{"compound": "scheelite lutetium vanadate", "method": "hybrid DFT (HSE06)", "calculated energy gap [eV]": 4.18, "lab value": "LuVO4 (I41/amd): band gap 3.79 eV (normal-incidence reflectance maximum)"}
{"compound": "Mn6As2Se3", "space_group": "R3m", "method": "hybrid DFT (HSE06)", "calculated energy gap [eV]": 1.01}
{"compound": "barium nickel phosphide (BaNi2P2)", "space_group": "I4/mmm", "method": "r²SCAN+rVV10", "calculated energy gap [eV]": 0.00, "lab value": "band gap 0 eV (a metal, no gap)"}
{"compound": "NaAu3S2", "space_group": "R-3m", "method": "hybrid DFT (HSE06)", "calculated energy gap [eV]": 3.36}
{"compound": "potassium sodium fluoride (KNaF2)", "space_group": "I41/amd", "method": "hybrid DFT (HSE06)", "calculated energy gap [eV]": 8.04}
{"compound": "Lu-Ti-Bi compound LuTiBi", "space_group": "I4/mmm", "method": "hybrid DFT (HSE06)", "calculated energy gap [eV]": 0.00}
{"compound": "CaSnF6", "space_group": "Fm-3m", "method": "hybrid DFT (HSE06)", "calculated energy gap [eV]": 8.10}
{"compound": "VZnSiO4", "space_group": "Imma", "method": "DFT (r2SCAN)", "calculated energy gap [eV]": 1.35}
{"compound": "AlNa2BO4", "space_group": "I-4", "method": "hybrid DFT (HSE06)", "calculated energy gap [eV]": 6.52}
{"compound": "BeBaSi2O6", "space_group": "P21", "method": "hybrid DFT (HSE06)", "calculated energy gap [eV]": 7.17}
{"compound": "CsBa2InPa2O9", "space_group": "Amm2", "method": "hybrid DFT (HSE06)", "calculated energy gap [eV]": 4.81}
{"compound": "PdF2", "space_group": "Im-3m", "method": "DFT (r2SCAN)", "calculated energy gap [eV]": 0.31}
{"compound": "Fe2TiSi", "space_group": "Fm-3m", "method": "hybrid DFT (HSE06)", "calculated energy gap [eV]": 1.93, "lab value": "Fe2TiSi (full Heusler L2_1, Fm-3m): band gap 0.4 eV (film, 300 K, optical absorption)"}
{"compound": "LiBC", "space_group": "F-43m", "method": "hybrid DFT (HSE06)", "calculated energy gap [eV]": 2.70}
{"compound": "AgCsPoTe", "space_group": "P4/nmm", "method": "r²SCAN+rVV10", "calculated energy gap [eV]": 0.00}
{"compound": "nickel uranium oxide (Ni5U2O12)", "space_group": "R-3", "method": "r²SCAN+rVV10", "calculated energy gap [eV]": 0.00}
{"compound": "TaNTe", "space_group": "Pmmn", "method": "hybrid DFT (HSE06)", "calculated energy gap [eV]": 0.00}
{"compound": "ThPO4I", "space_group": "P21/c", "method": "r²SCAN+rVV10", "calculated energy gap [eV]": 3.07}
{"compound": "lithium strontium sulfide (Li2SrS2)", "space_group": "P-3m1", "method": "hybrid DFT (HSE06)", "calculated energy gap [eV]": 4.21}
{"compound": "potassium rhenium nitride (KRe2N5)", "space_group": "R-3m", "method": "hybrid DFT (HSE06)", "calculated energy gap [eV]": 0.28}
{"compound": "NiPdO5P", "space_group": "C2/c", "method": "r²SCAN+U", "calculated energy gap [eV]": 0.98}
{"compound": "cobalt iron oxide (CoFe5O8)", "space_group": "Pmna", "method": "r²SCAN+U", "calculated energy gap [eV]": 0.69}
{"compound": "GdAlWO6", "space_group": "Pna21", "method": "r²SCAN+U", "calculated energy gap [eV]": 3.89}
{"compound": "Cs3CuBr2F3", "space_group": "P-1", "method": "DFT (r2SCAN)", "calculated energy gap [eV]": 1.39}
{"compound": "Mn2Mo3GeN", "space_group": "Fd-3m", "method": "DFT (LDA)", "calculated energy gap [eV]": 0.00}
{"compound": "Sb2SeS2", "space_group": "Pnma", "method": "HSEsol", "calculated energy gap [eV]": 1.60, "lab value": "Sb2SeS2 (alloy, Pnma): band gap 1.42 eV (film, optical transmission)"}
{"compound": "BeNH2Br", "space_group": "C2221", "method": "QSGW", "calculated energy gap [eV]": 8.85}
{"compound": "Li6MgHfO6", "space_group": "R3", "method": "DFT (r2SCAN)", "calculated energy gap [eV]": 5.88}
{"compound": "titanium manganese nitride (Ti4MnN2)", "space_group": "I4/mmm", "method": "DFT (r2SCAN)", "calculated energy gap [eV]": 0.00}
{"compound": "Ni5Fe3Si6B2", "space_group": "P1", "method": "DFT (r2SCAN)", "calculated energy gap [eV]": 0.00}
{"compound": "Y-Cu-Ga compound YCu2Ga2", "space_group": "I4/mmm", "method": "DFT (r2SCAN)", "calculated energy gap [eV]": 0.00}
{"compound": "LuLiGe2O6", "space_group": "P312", "method": "hybrid DFT (HSE06)", "calculated energy gap [eV]": 6.20}